1. CdGaPS (#160): r2SCAN calculated band gap E_g 1.68 eV
2. Mn3GaC (#221): r2SCAN calculated band gap E_g 0.00 eV
3. ZnGeN2 (I-42d): DD-r2SCANH with spin-orbit coupling calculated band gap E_g 3.35 eV; vs expt.: ZnGeN2 (beta-NaFeO2-type orthorhombic, Pna21): band gap = 3.4 eV (powder, UV-vis diffuse reflectance)
4. BaMg4Si3 (#123): r2SCAN calculated band gap E_g 0.00 eV
5. Cs2Al2O(PO4)2 (#2): HSE06 calculated band gap E_g 6.69 eV
6. Li2BeI4 (I-42m): HSE06 calculated band gap E_g 5.31 eV
7. AgInI4 (#13): r2SCAN+rVV10 calculated band gap E_g 0.65 eV
8. 27R-silicon carbide: HSE06 calculated band gap E_g 2.92 eV; vs expt.: SiC (6H, P63mc): band gap = 3.0 eV (indirect)
9. CALYO (#107): HSE06 calculated band gap E_g 5.14 eV
10. PbTi2O6 (#12): HSE06 calculated band gap E_g 2.23 eV
11. chalcopyrite LiInTe2 (I-42d): HSE06 calculated band gap E_g 2.29 eV; vs expt.: band gap = 1.46 eV (chalcopyrite)
12. corundum-type In2O3 (R-3c): HSE06 calculated band gap E_g 2.78 eV; vs expt.: band gap = 3.0 eV (corundum type, approximate)
13. orthorhombic Sb2Se3 (Pnma): r2SCAN+rVV10 calculated band gap E_g 1.11 eV; vs expt.: band gap = 1.18 eV (298 K)
14. Fe3O2(O2)3 (#166): r2SCAN+U calculated band gap E_g 0.00 eV
15. Hg2Cd2ZnTe5 (#5): HSE06 calculated band gap E_g 1.00 eV
16. half-Heusler ScPtSb (F-43m): HSE06 calculated band gap E_g 0.94 eV